Calculated properties

Calculations on a (100) slab of LiP5 [Pna2_1, orthorhombic] (5.2 Å thick film) with PBE yield a nearest-neighbor distance averaged over all atoms of 2.269 Å, a z_max − z_min of the slab's atomic positions of 3.793 Å and a smallest interatomic separation of 2.202 Å.
Calculations on the (10-10) surface of VTaC2 [R-3m] (4.4 Å film) with LDA yield a nearest-neighbor distance averaged over all atoms of 2.006 Å, a z_max − z_min of the slab's atomic positions of 4.056 Å and a smallest interatomic separation of 1.917 Å.
Calculations on a 2D sheet of ordered Sn0.25Si0.75SSe with PBE yield a calculated band gap of 0.2 eV.
Calculations on a 2D sheet of TaHfSe4 [C2/m, monoclinic] (4L) with r2SCAN+SOC yield a calculated band gap of 0.0 eV.
With PET-OMAD-S (machine-learned potential), we obtain for ordered CaAs0.5P2.5 [Cm, monoclinic] a G_VRH of 22.46 GPa, an E_Hill of 58.76 GPa, a highest Γ-point phonon frequency of the simulation cell of 431.7 cm⁻¹, an energy relative to the composition-weighted average of CaAs3 and CaP3 in their C2/m forms of 19.80 meV/atom, an isotropic Poisson ratio (VRH) of 0.308 and a vL (polycrystal) of 4.989 km/s.
With LDA, we obtain for a neutral Ca vacancy in rorisite (CaFCl) [P4/nmm] (48-atom cell) a calculated max. energy gap near EF of 5.883 eV and a calculated energy separation between the highest filled and lowest empty states of 0.000 eV.
With r2SCAN, we obtain for a neutral missing Ga atom (8-fold site) in Ga4Ti5 [P6_3/mcm, hexagonal] (supercell of 36 atoms, under gallium-rich conditions) an E_form of 1.0 eV.
With HSE06@PBE, we obtain for a (110) slab of cubic AlSb (4.4 Å thick film) an E_vac − E_VBM of 5.5 eV. Experiment gives it an ionisation energy of 5.22 eV ((110) face).
Calculations on NiPdSi2 [P2_1/m, monoclinic] with PBE (remark: without LO-TO splitting) yield a highest optical phonon frequency at Γ of 380 cm⁻¹.
Calculations on Rb2AgInBr5Cl [I4mm] with PBEsol yield an enthalpy of formation of -1.3 eV/atom.
Calculations on ordered Ge0.5Sn0.25Si0.25O2 [Pmmm, orthorhombic] with r2SCAN (remark: doubtful: it includes the strain energy of another functional's geometry) yield an energy relative to the composition-weighted average of GeSiO4 and GeSnO4 in their Pmmm forms of 32.48 meV/atom.
With PBE, we obtain for TiTaO4 [Cmmm, orthorhombic] a net spin moment of 0.1 μ_B/atom.
Calculations on substitutional P on the As site in loellingite FeAs2 (dopant: P, 12.5%) with PBE yield a lattice constant a of 5.272 Å, a b-axis length of 5.960 Å, a cell length c of 2.873 Å, a ⟨dNN⟩ (dopant site, 4-fold coordination) of 2.337 Å and a ΔV_atom/V_atom of -2.113 %.
Calculations on a (110) slab of Ta [Im-3m, cubic] (4.7 Å thick film) with LDA yield a work function φ of 4.8 eV. In the lab, it shows a work function of 4.75 eV (single crystal, (110) face, thermionic emission).
Calculations on a (001) slab of BiGa [P4/nmm, tetragonal] (9.4 Å thick film) with LDA (remark: doubtful: it includes the strain energy of another functional's geometry) yield a surface energy σ of 0.3 J/m^2.
Calculations on the (001) surface of GeSiO4 [C2] (6.3 Å film) with PBE+D3(BJ) yield an electron affinity χ of 5.2 eV.
Calculations on a (0001) thin film of TaSi2 (ca. 9 Å thick, outermost tantalum exchanged for molybdenum) with r2SCAN yield a density of states within about 0.2 eV of the Fermi energy of 0.564 states/eV per atom.
With PBE, we obtain for a neutral missing Li atom in a sheet of ReLi2Cl6 (36-atom supercell) a net spin magnetic moment per cell of 11 μ_B and a maximum atom-resolved spin moment of 2.206 μ_B.
With LDA (VWN), we obtain for a (100) slab of ordered TiSi0.5Ge0.5 [Pmn2_1, orthorhombic] (9.2 Å thick film) a density of states within about 0.2 eV of the Fermi energy of 0.621 states/eV per atom.
Calculations on As substituting for S in 2H-MoS2 [P63/mmc] (under +1.5% of biaxial strain in the (0001) plane, 1 in 16) with PET-OMat-S+D3(BJ) (machine-learned potential) yield a substitution energy E_sub of 1.6 eV.
With PBE, we obtain for Mg3ZnO4 [Pm-3m] an atomic volume of 10 Å^3/atom.
With LDA, we obtain for a (10-10) slab of wurtzite AlAs (10.3 Å thick film) a surface energy σ of 0.8 J/m^2.
With r2SCAN, we obtain for Sr7Mg [P-6m2] an enthalpy of mixing ΔH_mix with respect to pure P63/mmc strontium and P63/mmc magnesium of 50.91 meV/atom.
With EAM (force field), we obtain for TiMo [Cmmm] (remark: doubtful: it relaxed to a cell whose proportions differ from the given one's by over 8%) an atomic volume of 17 Å^3/atom.
Calculations on a neutral Ca-on-Sn antisite in CaHfAg2Sn4 [P4/mmm] (32-atom cell, from the pure elements) with PBEsol yield an E_form of -0.3 eV.
With PBEsol, we obtain for VTi2HfO8 [P2, monoclinic] an average bond length from Ti to its 6 closest atoms of 1.959 Å and an average bond length from Hf to its 6 closest atoms of 2.046 Å.
Calculations on a (11-20) slab of ZnNiSe2 [R-3m, rhombohedral] (3.6 Å thick film) with r2SCAN yield a density of states within about 0.2 eV of the Fermi energy of 0.952 states/eV per atom.
With HSE06@PBE, we obtain for a (110) thin film of InAs (ca. 13 Å thick) an E_vac − E_VBM of 5.2 eV.
With PBEsol, we obtain for rocksalt YSb a lattice constant a of 6.118 Å, a crystal density of 6.110 g cm⁻³, a nearest-neighbor distance averaged over all atoms of 3.059 Å and a smallest interatomic separation of 3.059 Å. Experimentally, YSb (Fm-3m) has a = 6.165 Å (diffraction) and a density of 5.97 g/cm³ (298 K).
Calculations on a (111) slab of fluorite-type BaCl2 (16.7 Å thick film) with LDA yield an E_vac − E_VBM of 7.3 eV.
With HSE06, we obtain for a (110) slab of cubic CdTe [F-43m, cubic] (13.9 Å thick film) a calculated band gap of 2.1 eV. As measured, bulk CdTe (F-43m) has a band gap of 1.47 eV (direct).
Calculations on a 2D sheet of BiSbSTe2 [R3m, rhombohedral] (2L) with PBE+D3(BJ) (remark: doubtful) yield an E_vac − E_VBM of 4.9 eV.